First-principles data

* LuHAt2 [P63/mmc], P = 1 GPa: HSE06+D3 lattice constant a 3.957 angstrom, c 15.64 angstrom, density ρ 9.332 g/cm3, average nearest-neighbor distance 2.714 angstrom, shortest H–neighbor distance in the first coordination shell 2.285 angstrom, maximum distance from H to its first-shell neighbors 2.285 angstrom
* AcSr2NaTe2Se2 [P2/m], +3% [010] uniaxial strain: DFT-r2SCAN lattice constant a 7.913 angstrom, lattice parameter b 4.691 angstrom, c 7.956 angstrom, density ρ 5.062 g/cm3, average nearest-neighbor distance 3.201 angstrom, shortest Se–neighbor distance in the first coordination shell 3.188 angstrom
* ordered MgS0.5Se0.5 [P-4m2], -1.2% [001] uniaxial strain: DFT-r2SCAN lattice constant a 4.120 angstrom, c 5.718 angstrom, density ρ 2.732 g/cm3, average nearest-neighbor distance 2.487 angstrom, shortest S–neighbor distance in the first coordination shell 2.465 angstrom, maximum distance from S to its first-shell neighbors 2.465 angstrom
* HgCN2 [P21/c]: r2SCAN+rVV10 lattice constant a 5.483 angstrom, lattice parameter b 6.994 angstrom, c 6.723 angstrom, density ρ 6.650 g/cm3, average nearest-neighbor distance 1.435 angstrom, β (conventional cell) 111.3 degrees [lab value: a = 5.552 Å (diffraction by Liu et al., on the paper's own axes)]
* ZnCuAs [P63mc], (11-20)-plane biaxial strain: +1.6%: DFT-r2SCAN lattice constant a 4.181 angstrom, c 7.266 angstrom, density ρ 6.245 g/cm3, average nearest-neighbor distance 2.426 angstrom, shortest As–neighbor distance in the first coordination shell 2.414 angstrom, maximum distance from As to its first-shell neighbors 2.742 angstrom
* RuPSe [P21/c], P = 3 GPa: DFT-r2SCAN lattice constant a 5.900 angstrom, lattice parameter b 5.918 angstrom, c 5.983 angstrom, density ρ 7.242 g/cm3, average nearest-neighbor distance 2.378 angstrom, shortest Se–neighbor distance in the first coordination shell 2.378 angstrom [lab value: RuPSe (arsenopyrite type, P21/c) at ambient pressure: density = 7.14 g/cm³ (298 K, X-ray density)]
* SiS2 [P3221], P = 3 GPa: DFT-r2SCAN lattice constant a 5.599 angstrom, c 6.708 angstrom, density ρ 2.522 g/cm3, average nearest-neighbor distance 2.127 angstrom, shortest S–neighbor distance in the first coordination shell 2.127 angstrom, maximum distance from S to its first-shell neighbors 2.130 angstrom [lab value: SiS2 (orthorhombic, Ibam) at ambient pressure: density = 2.02 g/cm³]
* 1T-PtS2: r2SCAN+D3(BJ) lattice constant a 3.552 angstrom, c 5.088 angstrom, density ρ 7.743 g/cm3, average nearest-neighbor distance 2.387 angstrom, average distance d_avg from Pt to the 6 nearest atoms 2.387 angstrom [lab value: a = 3.542, c = 5.043 Å (CdI2 type, single crystal), density = 7.66 g/cm³ (hexagonal, powder)]
* TeAsCl [P3m1]: HSE06+D3 lattice constant a 3.877 angstrom, c 6.175 angstrom, density ρ 4.917 g/cm3, average nearest-neighbor distance 2.745 angstrom
* AuZn5 [P-62m], -1.5% biaxial strain in the (0001) plane: DFT-r2SCAN lattice constant a 4.715 angstrom, c 4.456 angstrom, density ρ 10.14 g/cm3, average nearest-neighbor distance 2.704 angstrom, shortest Zn–neighbor distance in the first coordination shell 2.690 angstrom, maximum distance from Zn to its first-shell neighbors 2.788 angstrom
* NiZr3O [Cmcm], (001)-plane biaxial strain: +2%: DFT-r2SCAN lattice constant a 3.402 angstrom, lattice parameter b 11.16 angstrom, c 8.666 angstrom, density ρ 7.030 g/cm3, average nearest-neighbor distance 2.381 angstrom, shortest Ni–neighbor distance in the first coordination shell 2.670 angstrom
* PbGe4C [I-4m2], P = 3 GPa: DFT-r2SCAN lattice constant a 3.799 angstrom, c 17.11 angstrom, density ρ 6.858 g/cm3, average nearest-neighbor distance 2.311 angstrom, ⟨d⟩ from the Pb site to its 4 NNs 2.625 angstrom
* ordered In0.5Ga0.5Bi [I-42d]: DFT-r2SCAN lattice constant a 6.563 angstrom, c 13.06 angstrom, density ρ 7.115 g/cm3, average nearest-neighbor distance 2.798 angstrom
* Al5PtCo4 [P4/mmm]: DFT-r2SCAN lattice constant a 2.805 angstrom, c 15.12 angstrom, density ρ 7.899 g/cm3, average nearest-neighbor distance 2.472 angstrom
* AgMgKTe2 [I-4m2]: DFT-HSE06 lattice constant a 4.519 angstrom, c 15.38 angstrom, density ρ 4.510 g/cm3, average nearest-neighbor distance 3.050 angstrom, average distance d_avg from K to the 8 nearest atoms 3.822 angstrom
* ordered Mo0.25W0.75 [Immm], (010)-plane biaxial strain: +2%: DFT-r2SCAN lattice constant a 3.227 angstrom, lattice parameter b 4.403 angstrom, c 9.132 angstrom, density ρ 16.57 g/cm3, average nearest-neighbor distance 2.729 angstrom, shortest Mo–neighbor distance in the first coordination shell 2.729 angstrom
* Al2NP [Cm], -3% [100] uniaxial strain: DFT-r2SCAN lattice constant a 11.08 angstrom, lattice parameter b 3.463 angstrom, c 6.109 angstrom, density ρ 2.849 g/cm3, average nearest-neighbor distance 2.008 angstrom, shortest P–neighbor distance in the first coordination shell 2.284 angstrom
* AlGa2Mn3 [Cmmm]: DFT-r2SCAN lattice constant a 3.797 angstrom, lattice parameter b 11.41 angstrom, c 3.727 angstrom, density ρ 6.814 g/cm3, average nearest-neighbor distance 2.656 angstrom, shortest Ga–neighbor distance in the first coordination shell 2.651 angstrom
* ordered AlP0.5Sb0.5 [R3m], P = 4 GPa: DFT-r2SCAN lattice constant a 4.043 angstrom, c 39.87 angstrom, density ρ 3.649 g/cm3, average nearest-neighbor distance 2.430 angstrom, shortest P–neighbor distance in the first coordination shell 2.335 angstrom, maximum distance from P to its first-shell neighbors 2.427 angstrom
* ZnAt2 [P-3m1]: HSE06+D3 lattice constant a 4.166 angstrom, c 7.098 angstrom, density ρ 7.553 g/cm3, average nearest-neighbor distance 2.935 angstrom
* HfZrO4 [Pc], +0.5% biaxial strain in the (001) plane: DFT-r2SCAN lattice constant a 5.104 angstrom, lattice parameter b 5.077 angstrom, c 5.248 angstrom, density ρ 8.148 g/cm3, average nearest-neighbor distance 2.069 angstrom, shortest Zr–neighbor distance in the first coordination shell 2.039 angstrom
* TlKSe3 [Cmc21]: DFT-r2SCAN lattice constant a 7.614 angstrom, lattice parameter b 10.49 angstrom, c 7.596 angstrom, density ρ 5.258 g/cm3, average nearest-neighbor distance 2.743 angstrom, average distance d_avg from Tl to the 2 nearest atoms 3.231 angstrom
* SnZrTe4 [P3m1]: r2SCAN+D3(BJ) lattice constant a 4.053 angstrom, c 13.61 angstrom, density ρ 6.181 g/cm3, average nearest-neighbor distance 2.922 angstrom
* Cd2MgSe2Te [Cm]: DFT-PBEsol lattice constant a 14.49 angstrom, lattice parameter b 4.381 angstrom, c 6.144 angstrom, density ρ 5.032 g/cm3, average nearest-neighbor distance 2.631 angstrom, average distance d_avg from Cd to the 4 nearest atoms 2.698 angstrom